{"compound": "Cd2YSnN", "space_group": "P4/mmm", "method": "PET-OMat-S (machine-learned potential)", "cell volume per atom [A^3/atom]": 21}
{"compound": "ditantalum pentoxide", "space_group": "Pmmn", "system": "(001) in-plane biaxial strain of -1%", "method": "PET-OMat-S (machine-learned potential)", "cell volume per atom [A^3/atom]": 14, "experimental value": "unstrained Ta2O5 (Pmmm): volume = 12.73 Å³/atom (diffraction)"}
{"compound": "BaGa2MgZn2", "space_group": "P-3m1", "method": "OFR2", "cell volume per atom [A^3/atom]": 21}
{"compound": "ordered Y2In1.5Ga0.5Se", "space_group": "Pm", "system": "+2.4% strain applied along the [010] axis", "method": "r2SCAN", "cell volume per atom [A^3/atom]": 25}
{"compound": "FrCs4HBr4", "space_group": "I4/m", "method": "PET-MAD-S 1.6 (machine-learned potential)", "cell volume per atom [A^3/atom]": 47}
{"compound": "magnesium monosulfide", "space_group": "F-43m", "method": "r2SCAN+rVV10", "cell volume per atom [A^3/atom]": 22, "experimental value": "MgS (Fm-3m): volume = 17.61 Å³/atom (diffraction)"}
{"compound": "O1-nickel(IV) oxide", "method": "SevenNet-0+D3(BJ) (machine-learned potential)", "cell volume per atom [A^3/atom]": 10}
{"compound": "SiTaTi", "space_group": "P4/nmm", "method": "PET-OMat-S (machine-learned potential)", "cell volume per atom [A^3/atom]": 17}
{"compound": "CuRh2RuZr8", "space_group": "I4/mmm", "method": "r2SCAN", "cell volume per atom [A^3/atom]": 19}
{"compound": "TaNb2B6", "space_group": "R-3m", "method": "SCAN+rVV10", "cell volume per atom [A^3/atom]": 9}
{"compound": "Cd2AlAsN4", "space_group": "Pmn21", "method": "r2SCAN", "cell volume per atom [A^3/atom]": 13}
{"compound": "SnGe3S8", "space_group": "P-4", "method": "PET-MAD-S 1.6 (machine-learned potential)", "cell volume per atom [A^3/atom]": 25}
{"compound": "dihafnium sulfide", "space_group": "P6_3/mmc", "method": "AM05", "cell volume per atom [A^3/atom]": 19}
{"compound": "wurtzite BeO", "space_group": "P63mc", "method": "MS-B86bl", "cell volume per atom [A^3/atom]": 7, "experimental value": "volume = 6.90 Å³/atom (diffraction)"}
{"compound": "FrI3Rb2", "space_group": "P-3m1", "method": "PET-MAD-S 1.6 (machine-learned potential)", "cell volume per atom [A^3/atom]": 55}
{"compound": "Al2PbS4", "space_group": "I422", "method": "PET-OMat-S (machine-learned potential)", "cell volume per atom [A^3/atom]": 24}